Within BLYP+D3(BJ), InNaRb2F6 (space group I4/m) (+2.4% biaxial strain parallel to (110)) (remark: doubtful) is found to have a total energy per atom referenced to zero strain of 4.702 meV atom⁻¹ and a mean in-plane stress σ∥ (positive = tensile) of 1.791 GPa.
Within PBEsol, CsLi2Bi (space group Pmmn) is found to have an E_form of -0.5 eV atom⁻¹.
In experiments on unstrained SnCuNi2 (Fm-3m), the volume is 13.05 Å³/atom (diffraction). SnCuNi2 (space group I4/mmm) (+2% biaxial strain parallel to (001)) was studied in HSE06 (remark: doubtful: it relaxed to a cell whose proportions differ from the given one's by over 8%), where its mean atomic volume equals 13 Å^3/atom.
Tl2PBi (space group I-42d) (cell parameters taken from In2PBi) was studied in HSE12s+SOC, where its calculated band gap equals 0.0 eV.
ScPdIn5 (space group P4/mmm) was studied in BEEF-vdW, where its mean atomic volume equals 24 Å^3/atom.
SnGePb4 (space group P3m1) was studied in vdW-DF3-opt2, where its E_form equals 0.3 eV atom⁻¹.
Within WC, LaOsSi3 (space group I4mm) (-3% biaxial strain in the (001) plane) is found to have an average DOS within approximately ±0.2 eV of the Fermi level of 0.380 states/eV per atom.
In experiments on CrSi2 (C40, P6222), the density is 4910 kg/m³. Within HSE06, CrSi2 (space group Fddd) is found to have a lattice parameter a of 4.323 angstrom, a cell parameter along the b axis of 7.537 angstrom, a c lattice constant of 8.402 angstrom, a ρ of 5.249 g/cm3, an average nearest-neighbor distance of 2.442 angstrom and a shortest Si–neighbor distance in the first coordination shell of 2.442 angstrom.
Mo3Nb (space group P42/mmc) was studied in PBEsol, where its lowest zone-center optical phonon frequency (negative if imaginary) equals 114.5 cm^-1, its phonon-limited basal-plane resistivity at room temperature equals 34.35 μΩ cm, its 300 K lattice-scattering resistivity along c equals 34.19 μΩ cm and its electron mean free path λ (300 K) equals 3.720 nm.
RuCs2Br2Cl4 (space group I4/mmm) was studied in vdW-DF2, where its mean atomic volume equals 33 Å^3/atom.
Within r²SCAN, SnGe3Si6 (space group I-4m2) is found to have an E_form of 0.1 eV atom⁻¹.
Ga2Mg (space group P6/mmm) was studied in r²SCAN-L (remark: doubtful), where its mean magnitude of the group velocity on the Fermi surface equals 11.94 10⁵ m/s.
VNO5 (space group P4/nmm) was studied in r²SCAN (remark: doubtful: it includes the strain energy of another functional's geometry), where its E_form equals -1.0 eV atom⁻¹.
In the lab, MgSe (Fm-3m) shows a formation enthalpy of -272 kJ/mol (NaCl type (B1), 298 K). rock-salt MgSe (space group Fm-3m) was studied in RPA@r²SCAN, where its E_form equals -1.5 eV atom⁻¹.
Within rev-vdW-DF2, In2ZnSr3 (space group P4/mmm) is found to have an average DOS within approximately ±0.2 eV of the Fermi level of 0.638 states/eV per atom.
Within PBEsol, Cu2B2S3Se (space group C2) (+1% biaxial strain parallel to (001)) is found to have a mean atomic volume of 15 Å^3/atom.
Within r²SCAN, Ta2CaO6 (space group P4/mmm) (cell parameters taken from SrTa2O6) is found to have a calculated minimum vertical band gap of 3.242 eV.
Within MACE-MPA-0 (machine-learned potential), Zr4AuGa (space group I422) is found to have a mean atomic volume of 21 Å^3/atom.
Within PET-MAD-S 1.6 (machine-learned potential), BaNaSeF (space group P4/nmm) is found to have a lowest zone-center optical phonon frequency (negative if imaginary) of 59.80 cm^-1.
MgBaN4 (space group C2) was studied in HSE06, where its calculated band gap equals 0.0 eV.
Within LDA, ZnNaP (space group P63/mmc) is found to have an average electron effective mass of 0.13 m_0.
W2ZrN3 (space group R32) (cell parameters taken from TiW2N3) was studied in r²SCAN, where its average nearest-neighbor distance equals 2.147 angstrom and its mean Zr-site bond distance (CN = 6) equals 2.199 angstrom.
Pt3Mg2As (space group R-3m) (cell parameters taken from Mg2Ni3As) was studied in PBEsol (remark: without LO-TO splitting), where its highest phonon wavenumber at q = 0 (without LO–TO splitting) equals 448 cm^-1.
Within r²SCAN+rVV10, TaFeF6 (space group Fm-3m) (-1% strain applied along the [001] axis) is found to have a mean atomic volume of 16 Å^3/atom.
Within r²SCAN, GaIn3N2As2 (space group Cm) (-0.5% biaxial strain parallel to (010)) is found to have a calculated band gap of 0.0 eV.
Ti2GaN (space group R-3m) was studied in LDA, where its average DOS within approximately ±0.2 eV of the Fermi level equals 0.405 states/eV per atom and its mean magnitude of the group velocity on the Fermi surface equals 3.386 10⁵ m/s.
Within PET-MAD-S 1.6 (machine-learned potential), AlPdRh2 (space group I4/mmm) is found to have an elastic tensor component C44 of 115.9 GPa, a Poisson's ratio (Hill) of 0.355, a polycrystalline longitudinal sound velocity of 5.358 km s⁻¹, a speed of sound (shear waves, polycrystal) of 2.543 km s⁻¹ and a Debye temperature derived from elastic moduli of 353.7 K.
Within MS0, SnZrRaBaO6 (space group F-43m) is found to have an E_form of -3.0 eV atom⁻¹.
ScSb3Se2Te4 (space group R3m) was studied in HSE06+D3(BJ), where its calculated band gap equals 0.5 eV.
InAgCa2 (space group Fm-3m) was studied in SevenNet-0 (machine-learned potential), where its mean atomic volume equals 28 Å^3/atom.
Within PET-OMat-S (machine-learned potential), RhCoPd2As2 (space group P-4m2) is found to have an E_form of -0.4 eV atom⁻¹.
Within r²SCAN, Ga4NP3 (space group R3m) is found to have a calculated band gap of 0.0 eV.